First-principles data

At the DFT (LDA) level, Ga2AlBSb4 (space group P3m1) shows a c33 of 150.8 GPa, a c44 of 30.89 GPa, a Poisson's ratio (Voigt–Reuss–Hill average) of 0.252, an empirically estimated Vickers hardness of 5.639 GPa, a longitudinal acoustic velocity (polycrystalline average) of 4.542 km/s and a shear sound speed (polycrystalline) of 2.616 km/s.
At the DFT (r2SCAN) level, barium indium germanide (Ba2In3Ge) (space group R-3m) (remark: without LO-TO splitting) shows a maximum zone-center phonon frequency (no LO-TO splitting) of 151 1/cm.
According to DFT (PBEsol), Ge4Te3Se (space group R3m) has a θD from the mean sound velocity of 253.8 K.
At the DFT (r2SCAN) level, HfV3 intermetallic (space group Fm-3m) shows a cell volume per atom of 15 Å^3/atom.
According to r2SCAN+D3(BJ)-ATM, white P (space group P-1) (at 0.5 GPa) has a computed bandgap energy of 3.1 eV. Experiment gives P (fibrous red phosphorus, P-1) at ambient pressure a band gap of 1.9 eV.
According to hybrid DFT (HSE06), magnesium zinc oxide (MgZn3O4) (space group R-3m) (P = 2 GPa) has a computed direct gap Eg,dir of 3.477 eV. When MgZn3O4 (alloy, P63mc) is measured, the band gap is 3.83 eV (film, optical absorption).
At the DFT (r2SCAN) level, platinum telluride (Pt2Te) (space group P63/mmc) (+4.5% [1-100] uniaxial strain, lateral dimensions fixed) shows an average nearest-neighbor distance ⟨dNN⟩ of 2.730 Å, a minimum distance from Pt to its nearest neighbors of 2.730 Å and a maximum distance from Pt to its first-shell neighbors of 2.934 Å.
At the DFT (r2SCAN) level, In4NP2Sb (space group P3m1) (remark: without LO-TO splitting) shows a maximum zone-center phonon frequency (no LO-TO splitting) of 518 1/cm.
According to hybrid DFT (HSE06), Mg3Cd2O5 (space group Immm) (on the lattice of Mg3Zn2O5) has a computed bandgap energy of 3.4 eV.
According to DFT (PBEsol), silver gold tin antimonide (Ag2Au2SnSb) (space group P4mm) has a c33 of 139.2 GPa, a c44 of 20.66 GPa, a Poisson's ratio (Voigt–Reuss–Hill average) of 0.396, a longitudinal acoustic velocity (polycrystalline average) of 3.356 km/s, a shear sound speed (polycrystalline) of 1.391 km/s and a θD from the mean sound velocity of 172.8 K.
According to HSE12s, aluminum tin selenide (Al2SnSe) (space group I-42d) (lattice fixed to that of Al2SnTe) has a computed bandgap energy of 0.9 eV.
According to DFT (PBEsol), yttrium copper phosphide (YCu3P) (space group I4mm) (lattice fixed to that of YRh3P) has a basal-plane resistivity due to electron-phonon scattering at 300 K of 19.87 micro-ohm cm, a phonon-limited resistivity along the c axis at 300 K of 14.15 micro-ohm cm, an electron-phonon coupling strength λ of 0.326 and a conduction-electron mean free path at 300 K of 8.021 nm.
At the r2SCAN+D4 level, potassium silver oxide (KAgO2) (space group C2/c) ((001) biaxial strain, ε = +1.5%) shows a static εr of 6.
According to BEEF-vdW, hexagonal Ni3Sn (uniaxially strained by +2.4% along [1-100]) (remark: without LO-TO splitting) has a maximum zone-center phonon frequency (no LO-TO splitting) of 256 1/cm.
According to DFT (PBEsol), barium scandium oxide (Ba3Sc4O9) (space group R-3) has a frequency of the lowest Γ-point optical mode (negative values denote imaginary frequencies) of 52.58 1/cm, a direction-averaged optical dielectric constant of 4.757, a direction-averaged n(0) of 2.181 and a linear birefringence (e-ray index minus o-ray index) of 0.062.
According to DFT (r2SCAN), V3Mo3Sb2 (space group R32) has a cell volume per atom of 16 Å^3/atom.
At the LDA+SOC level, manganese iridium telluride (MnIrTe) (space group F-43m) shows an average DOS within approximately ±0.2 eV of the Fermi level of 0.461 states/eV per atom, a maximum local spin moment of 3.542 μB and a largest orbital moment magnitude on any atom of 0.088 μB.
At the Stillinger-Weber (force field) level, cadmium zinc telluride (Cd3Zn2Te5) (space group R3m) (uniaxially strained by -1.5% along [11-20]) shows a cell volume per atom of 31 Å^3/atom.
At the rev-vdW-DF2 level, Ti2Mo2SSe7 (space group P3m1) (remark: doubtful: it includes the strain energy of another functional's geometry) shows a formation energy of -0.9 eV atom⁻¹.
At the DFT (r2SCAN) level, Cu2HgSiSTe2Se (space group Cm) (under +3.6% shear between [001] and [010]) shows a strain energy of 2.671 meV/atom and a σ_shear of 0.971 GPa.
At the hybrid DFT (HSE06) level, Ti2ZnGa5 intermetallic (space group Cmmm) shows a frequency of the lowest Γ-point optical mode (negative values denote imaginary frequencies) of 78.80 1/cm.
According to DFT (r2SCAN), lithium lutetium niobium oxide (LiLu2NbO6) (space group R3) has a static εr of 16.
At the hybrid DFT (HSE06) level, chalcopyrite CuGaSe2 shows a computed bandgap energy of 1.4 eV. Experiment gives CuGaSe2 (I-42d) a band gap of 1.68 eV (bulk).
According to PET-OMAD-S (machine-learned potential), iridium tin telluride (IrSnTe4) (space group C2/m) (+4.5% [001] uniaxial strain, lateral dimensions fixed) (remark: without LO-TO splitting) has a maximum zone-center phonon frequency (no LO-TO splitting) of 159 1/cm.
At the MACE-MPA-0 (machine-learned potential) level, RbNa4CuO2Se (space group P4/mmm) shows a frequency of the lowest Γ-point optical mode (negative values denote imaginary frequencies) of 55.00 1/cm.
According to HSE12s, nickel silicide (Ni3Si) (space group Pm-3m) (under +2.25% shear between [110] and [001]) has a frequency of the lowest Γ-point optical mode (negative values denote imaginary frequencies) of 190.7 1/cm.
At the DFT (r2SCAN) level, ZrCuIn5 intermetallic (space group P4/mmm) shows an electrical resistivity at 300 K of 45 micro-ohm cm.
According to SCAN, potassium mercury indium selenide (KHg2InSe4) (space group I222) (under +1.5% shear between [100] and [010]) has a computed direct gap Eg,dir of 1.807 eV.
At the DFT (PBEsol) level, NaLa2RbTe4 (space group P2/m) shows a directional harmonic mean hole mass ⟨1/mh*⟩⁻¹ of 0.458 m₀, a shear modulus (VRH average) of 14.52 GPa, an E_Hill of 36.94 GPa, a Poisson's ratio (Voigt–Reuss–Hill average) of 0.272 and a longitudinal acoustic velocity (polycrystalline average) of 3.039 km/s.
According to DFT (r2SCAN), palladium manganese boride (PdMn3B2) (space group Fmm2) has an average DOS within approximately ±0.2 eV of the Fermi level of 0.683 states/eV per atom, a DOS spin polarization near EF of -46.65 % and a maximum local spin moment of 3.296 μB.
According to DFT (r2SCAN), Ga4PAsSb2 (space group Pmm2) has a frequency of the lowest Γ-point optical mode (negative values denote imaginary frequencies) of 52.64 1/cm, a lattice thermal conductivity at 300 K, averaged over x, y and z of 18.91 W/mK and a directionally averaged lattice thermal conductivity at 300 K without isotope scattering of 19.31 W/mK.
At the DFT (PBEsol) level, MnRh2Ga intermetallic (space group Fm-3m) shows a formation energy of -0.5 eV atom⁻¹.